Computed values

In3Ga2As5(11-20) (space group Cm, no. 8), 4.2 Å thin film / WC / ionization energy: 5.19 eV
corundum-type indium(III) oxide(10-11) (space group R-3c, no. 167), 4.6 Å thin film / PBE / ionization energy: 5.86 eV [measured: In2O3 (Ia-3): ionisation energy 8.15 eV]
rhombohedral bismuth(III) selenide, two-dimensional (2D) nanosheet, 2-layer-thick film / HSE06@PBE / ionization energy: 5.78 eV
rock-salt magnesia(001), 8.4 Å thin film / HSE06 / ionization energy: 6.36 eV [measured: MgO (Fm-3m): ionisation energy 6.7 eV (MIES)]
BaAg2SnS4(001) (space group I222, no. 23), 8.3 Å thin film / PBEsol+D3(BJ) / ionization energy: 5.32 eV
disilicon dinitride oxide, (110) surface slab, t ≈ 9 Å, outermost N atoms replaced with P / HSE06@PBE / ionization energy: 6.41 eV
NaMgAs(001) (space group P4/nmm, no. 129), 14.2 Å thin film / HSE06@PBE / ionization energy: 3.39 eV
Sb2Cl3I3 (space group P31m, no. 157), two-dimensional (2D) nanosheet, 2-layer-thick film / PBE0@PBE (remark: doubtful) / ionization energy: 7.75 eV
ferroelectric LN(11-20), 5.1 Å thin film / PBE / ionization energy: 6.17 eV
MgCdS2, (11-20) film, about 8 Å thick ({110} on the underlying cubic axes), with Te for the outermost S / r²SCAN / ionization energy: 5.29 eV
alpha-SnSe (space group Pnma), sheet, 3 layers / rev-vdW-DF2 / ionization energy: 4.53 eV [measured: SnSe (orthorhombic (GeS-type, Pnma)): ionisation energy 4.92 eV ((100) face, XPS secondary cut-off)]
SiGe(11-20) (space group R-3m, no. 166), 3.9 Å thick hydrogen-passivated film / HSE06@PBE / ionization energy: 5.39 eV
CsRbH2 (space group R-3m), (11-20) surface, 4.4 Å film / PBE+D3(BJ) / ionization energy: 2.89 eV
InGa2As3(11-20) (space group P3m1, no. 156), 8.4 Å thin film / PBE / ionization energy: 4.96 eV
rhombohedral antimony triselenide, two-dimensional (2D) nanosheet, 3-layer-thick film / HSE06 / ionization energy: 5.24 eV [measured: Sb2Se3 (orthorhombic, Pbnm setting, Pnma): ionisation energy 5.13 eV ((100) face, XPS valence band edge and secondary electron cut-off)]
HZO(100) (space group Pmmn, no. 59), 5.4 Å thin film / HSE06@PBE / ionization energy: 5.84 eV